DFT results

## BaSrZr2O6 in #38
LDA results
mean atomic volume: 14.1 A^3/atom

## Fe3CoB4 in Pm
PBEsol results
E_form: -0.45 eV atom⁻¹

## RuCuAl4 in #65, biaxially strained by +2% in the (100) plane
PBE results
electronic DOS in a window of about ±0.2 eV centered on the Fermi energy: 0.295 states/eV per atom

## In4GaAlP6 in #8
PBEsol results
CBM effective mass: 0.09 m_e

## SrIn2P2 in #194
PBEsol results
unit-cell parameter a: 4.093 Å
lattice parameter c: 17.74 Å
density ρ: 4.893 g/cm^3
mean nearest-neighbor separation: 2.705 Å
d_min(Sr–first shell): 3.044 Å
maximum first-shell bond length around strontium: 3.044 Å
experiment: a = 4.095, c = 17.812 Å (hexagonal layered, single crystal, quoted from earlier crystal growth work)

## La2AlAs3 in #187, cell parameters taken from Y2AlAs3
r2SCAN results
electronic DOS in a window of about ±0.2 eV centered on the Fermi energy: 0.527 states/eV per atom

## Hf3VC2N2 in #160
optB86b-vdW results
electronic DOS in a window of about ±0.2 eV centered on the Fermi energy: 0.355 states/eV per atom

## Mn2FeGe in #40
PBE results
mean atomic volume: 11.9 A^3/atom

## Al2B3N2P3 in #8, uniaxially strained by +3% along [010]
MACE-MPA-0 (machine-learned potential) results
ΔE vs. the undeformed cell: 4.590 meV/atom
stress along the uniaxial loading direction (positive for tension): 4.053 GPa

## TaC2 in #191
PBEsol results
theoretical band gap Eg: 0.00 eV

## wurtzite GaP in #186
TASK results
CBM effective mass: 0.20 m_e
experiment: GaP (F-43m): electron mass 0.25 m_e (n-type, cyclotron mass, B along [100], pulsed-field cyclotron resonance)

## MgZnBi4O12 in Pm, +1.6% biaxial strain in the (001) plane
PET-OMat-S+D3(BJ) (machine-learned potential) results
mean atomic volume: 13.9 A^3/atom

## Zr2CN in C2/m
r2SCAN results
mean atomic volume: 12.6 A^3/atom

## BaSrHfNbO6 in #47
SevenNet-0 (machine-learned potential) results
arithmetic mean of the Voigt and Reuss shear moduli: 71.17 GPa
modulus of elasticity (Hill average): 185.4 GPa
Voigt-Reuss-Hill Poisson ratio ν_VRH: 0.303
aggregate compressional wave velocity VP: 6.041 km/s
transverse acoustic velocity vT in polycrystalline form: 3.213 km/s
Debye temperature from elastic wave velocities: 440.7 K

## CoNiIn2 in P4/mmm, -2.4% biaxial strain in the (001) plane
PBEsol results
unit-cell parameter a: 3.034 Å
lattice parameter c: 6.362 Å
density ρ: 9.844 g/cm^3
mean nearest-neighbor separation: 2.667 Å
d_min(In–first shell): 2.663 Å
maximum first-shell bond length around indium: 2.679 Å

## rutile SnO2 in P42/mnm, +2% biaxial strain in the (110) plane, other dimensions held
HSEsol results
theoretical direct gap Eg,dir: 2.258 eV
experiment: unstrained SnO2 (P42/mnm): band gap 3.62 eV (300 K)